First-principles data

Ba2PdGe in R3m; GGA-PBEsol; ΔE_f -0.63 eV per atom
antiperovskite Ca3SnO in Pm-3m; GGA-PBEsol; mean atomic volume 21.8 Å3/atom; vs experimental value: volume 22.59 Å³/atom (diffraction)
Ta₄BiS₇ in R3̄m, far configuration; rev-vdW-DF2; density of states within about 0.4 eV of the Fermi energy 0.504 states/eV per atom
Rh2ZnGe in Fm-3m; HSE; density of states within about 0.4 eV of the Fermi energy 0.330 states/eV per atom
Mn (manganese metal) in Fm3̄m, Fe_Mn, substituted fraction x = 1/27; SOGGA (remark: doubtful: it includes the strain energy of another functional's geometry); substitution energy 0.02 eV
NbIr in P4/mmm, Bi substituting for Ir, 1 in 16; optB88-vdW (remark: doubtful: it includes the strain energy of another functional's geometry); substitution energy 2.28 eV
LaYNiCu in F4̄3m, (110) surface plane, film 7.3 angstroms in thickness; GGA-PBEsol; work function 3.02 eV
HfTaTi₂Se₈ in Cm, neutral Hᵢ, 36-atom supercell, elemental reference states; optB88-vdW (remark: doubtful: it includes the strain energy of another functional's geometry); defect formation energy 1.03 eV
Ga₂Te₅ (digallium pentatelluride) in C2/m; PET-OMAD-S+D3(BJ) (machine-learned potential); mean atomic volume 28.1 Å3/atom
CaZn in P6₃/mmc, Mg_Zn (site 2 of 2), substituted fraction x = 1/16; r²SCAN (remark: doubtful: the k-mesh, or the interpolation on it, may be too coarse); unit-cell parameter a 4.376 Å; mean dopant–neighbour distance over the 3 closest atoms 2.630 Å; lattice volume change on a per-atom basis 0.834 %
YTlSSe in P6₃mc, (112̄0) surface plane, film 10.1 angstroms in thickness; TM; calculated band-gap energy 1.78 eV
Ca₃CrN₃ in Cmcm, neutral V_Cr, 28-atom simulation cell; TASK; density of states within about 0.4 eV of the Fermi energy 0.136 states/eV per atom; total magnetic moment per cell 0.000 μB; largest local spin magnetic moment μ_spin 0.004 μB
TiCoAl in I4mm, (100) surface, 5.6 Å film; EAM (force field); surface energy σ 1.46 J m⁻²
CaNiGa₂ in Cmcm, (110) surface plane, film 3.7 angstroms in thickness; GGA-PBEsol (remark: doubtful); density of states within about 0.2 eV of the Fermi energy 0.543 states/eV per atom
GaAl₂Sb₃ in Cc; PET-OMat-S (machine-learned potential); mean atomic volume 30.2 Å3/atom
MgHOF in Pnma, P substituting for O, 1 in 8; HLE17; total magnetic moment per cell 1 μB; largest local spin magnetic moment μ_spin 0.446 μB
WCr₂ in Fd3̄m, neutral V_W, Cr-rich case, periodic cell with 24 atoms; MACE-MPA-0 (machine-learned potential); defect formation energy 4.13 eV
Ta₃W₃Mo₂ in P1̄, neutral Mo_Ta (next to 2 Mo and 6 W), 32-atom supercell, elemental reference states; r²SCAN; defect formation energy 0.14 eV
LiYS₂ in I4₁/amd, neutral V_Y, 32-atom simulation cell; EV93 (remark: doubtful: the moment doesn't fit the electron count, so bands are partly filled on this k-mesh); total magnetic moment per cell 2.642 μB; largest local spin magnetic moment μ_spin 0.364 μB
Ca₄GaP in P4/mmm, Al_Ga, x_Al = 25%; r²SCAN; unit-cell parameter a 5.059 Å; length of lattice vector c 7.052 Å; mean dopant–neighbour distance over the 8 closest atoms 3.120 Å; lattice volume change on a per-atom basis 1.044 %
Au₅Cu, (010)-oriented film, t_film ≈ 8 Å, surface ∥ parent {11-20}_hex, Pd replacing the outermost Au; r²SCAN; work function 4.83 eV
CdAs₂ (cadmium diarsenide) in I4₁22, Mn_Cd, substituted fraction x = 1/16; r²SCAN; calculated largest gap near E_F 0.596 eV; calculated occupied-unoccupied gap 0.596 eV; vs experimental value: undoped CdAs2 (I4122): band gap 1.0 eV (approximate value, crystalline)
SrNiSnSi in Pm; r²SCAN; mean atomic volume 21.3 Å3/atom
Si₃CGe₂ in C222₁, Sn_C, substituted fraction x = 1/4; LDA; substitution energy 1.24 eV
Zr₃Ga₅ in Cmcm; r²SCAN; density of states within about 0.4 eV of the Fermi energy 0.350 states/eV per atom
keithconnite (Pd₂₀Te₇), B_Te (12-fold site), substituted fraction x = 1/7; r2SCAN+D3(BJ)-ATM; density of states within about 0.4 eV of the Fermi energy 0.450 states/eV per atom
Li₂PbSnS₂Se₂ in C2, As_S, substituted fraction x = 1/8; MS2; calculated largest gap near E_F 1.116 eV; calculated occupied-unoccupied gap 0.359 eV
Nb2Co2In in P4/mbm, (100) surface, 3.5 Å film; r2SCAN+rVV10; density of states within about 0.2 eV of the Fermi energy 0.855 states/eV per atom; spin polarization near E_F 43.72 %; largest local spin magnetic moment μ_spin 1.696 μB
Sr₂CuOsO₆ in I4/m, (100) surface plane, film 5.3 angstroms in thickness; GGA-PBEsol; E_vac − E_CBM 4.13 eV
Ta₂NbWC₄ in P4mm, (110) surface plane, film 4.4 angstroms in thickness; HSE; density of states within about 0.2 eV of the Fermi energy 0.318 states/eV per atom
Hg₃S₂F₂ in I2₁3, O_F, x_O = 6.25%; r2SCAN+D4; total magnetic moment per cell 1 μB; largest local spin magnetic moment μ_spin 0.581 μB
Ba2MgGe2O7 in P-421m; PBE0; calculated largest gap near E_F 6.268 eV; calculated occupied-unoccupied gap 6.268 eV